Simulation summary

Calculations on cubic Cd6Yb (I23) with revPBE+D3 yield a lattice constant a of 15.419 Å. As measured, it has a = 15.638 Å (diffraction).
With PBE, we obtain for orthorhombic GaSm4SbS9 (Aea2) a lattice constant a of 13.741 Å, a lattice constant b of 14.105 Å and a lattice constant c of 14.439 Å. As measured, it has a = 13.64, b = 13.983, c = 14.166 Å (293 K, diffraction, on the paper's own axes).
With AM05, we obtain for wurtzite zinc sulphide (P6_3mc) a lattice constant a of 3.794 Å and a lattice constant c of 6.217 Å. In experiments on it, a = 3.814, c = 6.258 Å (wurtzite, metastable phase, stable above 1020 C).
With revPBE+D3, we obtain for ScAlO3 perovskite (Pnma) a lattice constant a of 5.229 Å, a lattice constant b of 7.221 Å and a lattice constant c of 4.929 Å. When it is measured, a = 5.232, b = 7.204, c = 4.937 Å (diffraction, on the paper's own axes).
Calculations on hexagonal lutetium manganite (P6_3cm) with MS2 yield a lattice constant a of 5.992 Å and a lattice constant c of 11.406 Å. In the lab, it shows a = 6.038, c = 11.361 Å (293 K, diffraction).
Calculations on monoclinic zirconium(IV) chloride (P2/c) with r2SCAN+D4 yield a lattice constant a of 6.366 Å, a lattice constant b of 7.477 Å, a lattice constant c of 6.278 Å and a cell angle β of 108.90 degrees. Measurements on it find a = 6.361, b = 7.407, c = 6.256 Å (X-ray diffraction, on the paper's own axes).
Calculations on monoclinic europium oxysulfate (C2/c) with rev-vdW-DF2 yield a lattice constant a of 13.672 Å, a lattice constant b of 4.224 Å, a lattice constant c of 8.194 Å and a cell angle β of 107.87 degrees.
Calculations on monoclinic W2YbLiO8 (P2/c) with PBE0 yield a lattice constant a of 4.954 Å, a lattice constant b of 5.922 Å, a lattice constant c of 10.866 Å and a cell angle β of 114.92 degrees.
Calculations on CoP3 (Im-3) with optB88-vdW yield a lattice constant a of 7.758 Å. Experiment gives it a = 7.707 Å (skutterudite, 298 K).
With B3LYP, we obtain for monoclinic CuCaP2O7 (P2_1/c) a lattice constant a of 5.289 Å, a lattice constant b of 8.143 Å, a lattice constant c of 13.475 Å and a cell angle β of 110.66 degrees.
With LAK, we obtain for L12 YPd3 (Pm-3m) a lattice constant a of 4.196 Å. Experimentally, YPd3 (Pm-3m) has a = 4.061 Å (diffraction).
Calculations on orthorhombic BaBr2 (Pnma) with r2SCAN yield a lattice constant a of 8.319 Å, a lattice constant b of 4.991 Å and a lattice constant c of 9.986 Å. In experiments on it, a = 8.276, b = 4.956, c = 9.919 Å (quoted from Brackett et al., on the paper's own axes).
Calculations on chalcopyrite CuAlS2 (I-42d) with revPBE yield a lattice constant a of 5.379 Å and a lattice constant c of 10.624 Å. When it is measured, a = 5.32, c = 10.43 Å (chalcopyrite, 298 K).
With r2SCAN, we obtain for grossite CA2 a lattice constant a of 12.842 Å, a lattice constant b of 8.872 Å, a lattice constant c of 5.448 Å and a cell angle β of 106.42 degrees. In the lab, it shows a = 12.894, b = 8.89, c = 5.449 Å (powder, X-ray diffraction, on the paper's own axes).
Calculations on CuMnO2 (C2/m) with vdW-DF-cx yield a lattice constant a of 5.512 Å, a lattice constant b of 2.854 Å, a lattice constant c of 5.885 Å and a cell angle β of 103.29 degrees. Experimentally, CuMnO2 (C2/m) has a = 5.592, b = 2.883, c = 5.892 Å (on the paper's own axes).
Calculations on monoclinic CdK3B5O10 (P2_1/c) with r2SCAN+D4 yield a lattice constant a of 7.532 Å, a lattice constant b of 18.696 Å, a lattice constant c of 8.345 Å and a cell angle β of 120.88 degrees.
With BLYP, we obtain for SiS2-type beryllium bromide (remark: it relaxed far from the starting structure) a lattice constant a of 10.345 Å, a lattice constant b of 18.818 Å and a lattice constant c of 5.705 Å. As measured, it has a = 5.569, b = 10.405, c = 5.543 Å (diffraction, on the paper's own axes).
Calculations on rhombohedral manganese phosphorus triselenide (R-3) with BEEF-vdW yield a lattice constant a of 6.466 Å and a lattice constant c of 21.551 Å. Experiment gives it a = 6.394, c = 20.019 Å (100 K).
With BEEF-vdW, we obtain for Ba3Bi2TeO9 (P-3c1) a lattice constant a of 6.288 Å and a lattice constant c of 15.050 Å. When Ba3Bi2TeO9 (P-3c1) is measured, a = 6.183, c = 14.864 Å (diffraction).
Calculations on orthorhombic AuLa (Pnma) with r2SCAN yield a lattice constant a of 7.645 Å, a lattice constant b of 4.877 Å and a lattice constant c of 5.914 Å. Experimentally, it has a = 7.605 Å (single crystal, 295 K, single-crystal X-ray diffraction, on the paper's own axes).
With r2SCAN+rVV10, we obtain for fergusonite lanthanum niobate a lattice constant a of 7.324 Å, a lattice constant b of 11.474 Å, a lattice constant c of 5.193 Å and a cell angle β of 130.76 degrees. Experiment gives it a = 5.558, b = 11.529, c = 5.201 Å (monoclinic fergusonite, 300 K, I2/a setting, powder XRD, on the paper's own axes).
With optB86b-vdW, we obtain for CoPS3 (C2/m) a lattice constant a of 5.807 Å, a lattice constant b of 10.018 Å, a lattice constant c of 6.280 Å and a cell angle β of 107.63 degrees. In the lab, it shows a = 5.844, b = 10.127, c = 6.562 Å (monoclinic C2/m, diffraction, on the paper's own axes).
Calculations on orthorhombic palladium iodate (Pbca) with B3LYP yield a lattice constant a of 6.536 Å, a lattice constant b of 6.771 Å and a lattice constant c of 14.525 Å. Experiment gives it a = 5.839, b = 6.037, c = 15.071 Å (293 K, diffraction, on the paper's own axes).
With rev-vdW-DF2, we obtain for hexagonal In2BP3O12 (P6_3/m) a lattice constant a of 8.205 Å and a lattice constant c of 7.824 Å. When it is measured, a = 8.17, c = 7.737 Å (293 K, diffraction).
With RPBE, we obtain for cubic calcium hexaboride (Pm-3m) a lattice constant a of 4.179 Å. As measured, it has a = 4.15 Å (CaB6 type (D21)).
With BLYP, we obtain for Cs2CuNbSe4 (Fddd) a lattice constant a of 5.944 Å, a lattice constant b of 15.505 Å and a lattice constant c of 27.151 Å. Measurements on Cs2CuNbSe4 (Fddd) find a = 5.804, b = 14.486, c = 25.418 Å (293 K, X-ray diffraction, on the paper's own axes).
Calculations on C14 zirconium dialuminide with AM05 yield a lattice constant a of 5.255 Å and a lattice constant c of 8.694 Å. In experiments on ZrAl2 (P63/mmc), a = 5.282, c = 8.748 Å (Zn2Mg type).
Calculations on cubic lutetia with vdW-DF-cx yield a lattice constant a of 10.326 Å. Experimentally, Lu2O3 (Ia-3) has a = 10.39 Å (D5_3 (bixbyite type), diffraction).
Calculations on zircon-type holmium orthophosphate with PBE yield a lattice constant a of 6.945 Å and a lattice constant c of 6.033 Å. As measured, HoPO4 (I41/amd) has a = 6.891, c = 6.031 Å (zircon).
Calculations on zircon terbium vanadate with vdW-DF2 yield a lattice constant a of 7.302 Å and a lattice constant c of 6.460 Å. Experimentally, it has a = 7.183, c = 6.331 Å (tetragonal zircon, diffraction).
With LDA, we obtain for rhombohedral Cr2Sr3O8 (R-3m) a lattice constant a of 5.422 Å and a lattice constant c of 19.898 Å. Measurements on Cr2Sr3O8 (R-3m) find a = 5.572, c = 20.172 Å (trigonal R-3m, 300 K, powder XRD).
Calculations on corundum-type titanium sesquioxide with PBEsol yield a lattice constant a of 5.042 Å and a lattice constant c of 13.859 Å. In experiments on it, a = 5.126, c = 13.878 Å (diffraction).